Calculated properties

1. Li2SnN2 (P-3m1): DFT-PBE calculated smallest direct gap 2.024 eV
2. Fe2Co3Pt (Cmmm), -3% strain along [001], no Poisson relaxation: MACE-MPA-0 (machine-learned potential) energy relative to the unstrained cell 9.118 meV/atom, uniaxial stress, positive in tension -8.105 GPa
3. La2NiZnO6 (R-3), -1.5% uniaxial strain along [0001]: DFT-HSE06 calculated smallest direct gap 2.629 eV
4. SnGeSb4Te8, ultrathin sheet, uniaxial strain ε_xx = +2%, x ∥ shortest lattice vector: DFT-PBEsol calculated band gap 0.40 eV
5. W2MoS9 (Cmmm): GFN1-xTB (tight binding) density of states within about 0.4 eV of the Fermi level 0.311 states/eV per atom
6. MgCdHfGeO6 (R3): DFT-r2SCAN density 7.289 g/cm³, mean distance to the nearest neighbour 1.966 Å, lattice constant a 5.232 Å, lattice constant c 13.95 Å, mean distance from the Hf site to its 6 nearest neighbours 2.084 Å
7. crednerite CuMnO2, +1.5% strain along [010], no Poisson relaxation: DFT-PBE (remark: doubtful: the smearing may have much effect on the result) magnetic moment 1.00 μB per atom
8. MgGePAs (R3m): DFT-PBE density 3.433 g/cm³, mean distance to the nearest neighbour 2.451 Å, lattice constant a 4.080 Å, lattice constant c 20.41 Å, mean distance from the As site to its 4 nearest neighbours 2.486 Å
9. TiCo2NiSi2 (Pmn21): DFT-PBEsol density of states within about 0.4 eV of the Fermi level 0.778 states/eV per atom
10. HgZnS2 (R3m): PBE+D3(BJ) shear modulus (Hill average) 20.73 GPa, Young's modulus (Hill average) 56.15 GPa, elastic constant C11 92.00 GPa, elastic constant C12 46.20 GPa, elastic constant C13 46.75 GPa
11. VPt2Si3 (Pmc21): PET-OMat-S (machine-learned potential) formation energy -0.59 eV per atom
12. Cs2InSbBr6 (Fm-3m): DFT-PBE volume 41.5 Å³ per atom
13. GaSc2AlN4 (P2/m): DFT-PBE bulk modulus 210 GPa
14. LaNi12C6 (R-3m): DFT-PBE largest spin moment on one atom 0.000 μB
15. VIr2TaO8 (Cmm2): DFT-r2SCAN density 9.521 g/cm³, mean distance to the nearest neighbour 1.931 Å, lattice constant a 6.585 Å, lattice constant b 6.675 Å, lattice constant c 5.907 Å, mean distance from the Ir site to its 6 nearest neighbours 2.029 Å
16. La2Pd4Ga3Al3 (P6/mmm), biaxial ε_∥ = +2%, (10-10) plane: PET-OMat-S (machine-learned potential) energy relative to the unstrained cell 7.591 meV/atom, mean in-plane stress, positive in tension 3.138 GPa
17. BrF3 (Cmc21), +3% uniaxial strain along [001], other dimensions held: r2SCAN+D3(BJ) electron effective mass 1.62 electron masses
18. Li3In2Bi2 (C2/m): PET-MAD-S 1.6 (machine-learned potential) volume 24.1 Å³ per atom
19. Cr3Si-type Mo3Al, biaxial ε_∥ = +1.2%, (001) plane: LDA (VWN) density of states within about 0.2 eV of the Fermi level 0.456 states/eV per atom
20. Ga2AlN3 (P3m1), -1.5% uniaxial strain parallel to [11-20]: GW (G₀W₀@PBEsol) calculated smallest direct gap 3.804 eV; vs observed: Ga2AlN3 (alloy, P63mc): band gap = 4.09 eV (film, photoluminescence peak)
21. TiNbO4 (Cmmm): rSCAN (remark: doubtful: it includes the strain energy of another functional's geometry) formation energy -3.01 eV per atom
22. Mg10AlAs (Amm2), +2.4% uniaxial strain along [010], other dimensions held: DFT-PBEsol mean distance to the nearest neighbour 3.016 Å, shortest distance from Mg to its first shell of neighbours 2.904 Å, longest distance from Mg to its first shell of neighbours 3.296 Å
23. Cd6S3Se2Te (P31m), -1.5% uniaxial strain parallel to [1-100]: DFT (LDA) calculated smallest direct gap 0.325 eV
24. fcc Ni, initial space group Fmmm, No. 69: DFT (LDA) volume 10.1 Å³ per atom; vs observed: volume = 10.94 Å³/atom (293 K, diffraction)